{"compound": "MgPd4ScSn2", "space_group": "R-3m", "system": "(11-20) surface plane, 9.1 Å film", "method": "DFT-r2SCAN", "electron work function [eV]": 4.09}
{"compound": "AsHfPTi", "space_group": "P-3m1", "system": "(11-20) surface plane, 9.0 Å film", "method": "DFT-r2SCAN", "electron work function [eV]": 4.11}
{"compound": "Ir5Mn", "space_group": "Cmmm", "system": "(010) surface plane, 22.7 Å film", "method": "DFT (LDA)", "electron work function [eV]": 5.10}
{"compound": "Sb2Sc2Se3Te3", "system": "Sb-site Pb (3-fold site) in a sheet, 25% Pb", "method": "v2-sregTM", "remark": "doubtful", "electron work function [eV]": 5.15}
{"compound": "NbSnZr", "space_group": "I4/mmm", "system": "(100) surface plane, 8.0 Å film", "method": "DFT-HSE06", "electron work function [eV]": 4.13}
{"compound": "scandium monoxide", "space_group": "R-3m", "system": "(11-20) surface plane, 9.8 Å film", "method": "DFT (LDA)", "electron work function [eV]": 2.95}
{"compound": "MgPt2Si2", "space_group": "C2/m", "system": "(010) surface plane, 13.7 Å film", "method": "DFT-PBEsol", "electron work function [eV]": 4.50}
{"compound": "TaSn", "space_group": "P213", "system": "(001) surface, 8.1 Å film", "method": "DFT-r2SCAN", "electron work function [eV]": 4.21}
{"compound": "Hf2RhZn", "system": "(110) slab, about 9 Å thick, with Au for the outermost Rh", "method": "DFT-r2SCAN", "electron work function [eV]": 4.51}
{"compound": "SrCd2", "space_group": "Imma", "system": "(110) surface, 4.3 Å film", "method": "SOGGA", "electron work function [eV]": 2.86}
{"compound": "CS3Sc4", "space_group": "I4/mmm", "system": "(100) surface plane, 12.6 Å film", "method": "r2SCAN+D3(BJ)", "electron work function [eV]": 2.75}
{"compound": "γ-iron disilicide", "system": "(110) surface plane, 7.6 Å film", "measured": "FeSi2 (Cmce): work function = 4.7 eV (film, ultraviolet photoelectron spectroscopy)", "method": "TM", "electron work function [eV]": 4.82}
{"compound": "CrMnSe4", "system": "neutral Mn-on-Cr antisite in a sheet, 36-atom cell", "method": "r2SCAN+rVV10", "electron work function [eV]": 5.84}
{"compound": "CuIn3", "space_group": "P21/m", "system": "(010) surface plane, 15.8 Å film", "method": "BEEF-vdW", "electron work function [eV]": 4.23}
{"compound": "FePd3Cu", "space_group": "Cmcm", "system": "(001) surface, 7.7 Å film", "method": "DFT (LDA)", "electron work function [eV]": 5.18}
{"compound": "NbS8W3", "space_group": "Pm", "system": "ultrathin sheet, 2 layers", "method": "HSE06+D3(BJ)", "electron work function [eV]": 6.05}